[DFT (r2SCAN)] tetragonal SrSnSe2 (#123): calculated least direct gap = 0.20 eV
[DFT (r2SCAN)] Ge3SiO8 (Cmmm): density = 5.81 g/cm³, energy above competing phases = 50 meV/atom, cohesive energy = 5.32 eV/atom
[DFT (r2SCAN)] orthorhombic YOsBeB (#33), (011) slab (remark: may be polar): surface energy = 1.98 J/m²
[DFT (r2SCAN)] CsCl-type IrAl: volume = 13.4 Å³ per atom
[DFT (r2SCAN)] CuBeSi3 (P3m1): formation energy = -0.01 eV per atom
[DFT (r2SCAN)] tetragonal CaYCu2O4 (#139): bulk modulus = 152 GPa
[r2SCAN+rVV10] monoclinic Sr(NH2)2 (#14): volume = 11.3 Å³ per atom; vs measured: Sr(NH2)2 (I41/amd): volume = 11.58 Å³/atom (diffraction)
[DFT (r2SCAN)] tetragonal LaIrSi3 (#107), (100) slab: surface energy = 1.30 J/m²
[DFT (r2SCAN)] AlB2-type DyGa2: density = 8.12 g/cm³, energy above competing phases = -76 meV/atom, states at Fermi level = 0.35 per eV per atom
[DFT (r2SCAN)] Y2Au3Al5 (Cmc21): phonon-limited resistivity at 300 K = 31.9 μΩ cm
[DFT (r2SCAN)] BeSiF6 (R-3): calculated band gap = 9.66 eV
[PBEsol+U, on the structure from r2SCAN] Ruddlesden-Popper Sr3Mn2O7: electronic permittivity = 7.39